Computed values

At the hybrid DFT (HSE06) level, tetragonal Ge2 Ni7 V1 (space group I4/mmm) (at 6 gigapascals) shows a D(E) averaged from about 0.2 eV below to about 0.2 eV above E$_F$ of 0.272 states/eV per atom.

According to DFT (r2SCAN), tetragonal Ag1 Au1 Ba2 F2 Te2 (space group P$\bar{4}$m2) has an electron effective mass m* of 0.30 mₑ.

According to rVV10, monoclinic C$_{11}$H$_7$N (space group P2$_1$) (under biaxial strain of +1.5% in the (001) plane) has a volume of 10.1 A^3/atom. As measured, unstrained C11H7N (P21) has a volume of 10.20 Å³/atom (100 K, diffraction).

According to SCAN, hexagonal P1 Sb1 Sc2 (space group P6$_3$/mmc) (in the unit cell of Sc$_2$PBi) has a D(E) averaged from about 0.2 eV below to about 0.2 eV above E$_F$ of 0.363 states/eV per atom.